Calculated properties

Compound	Symmetry	Case	observed	Functional	Remark	Result
UCo2Si2	Fmmm	+3% biaxial strain in the (001) plane	-	LDA	-	net magnetic moment 0.23 μB/atom
FeAl	Pm$\bar{3}$m	-	formation enthalpy -50 kJ/mol (thermochemical measurement)	GGA-PBEsol	-	formation energy -0.36 eV/atom
Mg2Ga2S5	P-3m1	-	-	r2SCAN+D3(BJ)	-	volume 19.8 Å³/atom
NiCu$_3$Ti$_{12}$	I4/mmm	+1% uniaxial strain along [110]	-	r²SCAN	-	calculated band gap 0.00 eV
SbSO	I4/mmm	-	-	r²SCAN	-	formation energy -0.76 eV/atom
ZnHgSSe	R3m	+3% biaxial strain in the (0001) plane	-	PET-MAD-S 1.6+D3(BJ) (machine-learned potential)	without LO-TO splitting	highest zone-center phonon frequency 266 cm-1
VTe$_2$	P6$_3$mc	+0.75% biaxial strain in the (0001) plane	-	rev-vdW-DF2	-	lattice constant a 3.610 Å; lattice constant c 13.46 Å; density 6.697 g/cm³; mean distance to the nearest neighbour 2.699 Å; shortest distance from Te to its first shell of neighbours 2.698 Å; longest distance from Te to its first shell of neighbours 2.702 Å
SnY$_4$La$_4$Ge$_3$O$_2$	Amm2	-	-	MACE-MPA-0 (machine-learned potential)	-	volume 25.2 Å³/atom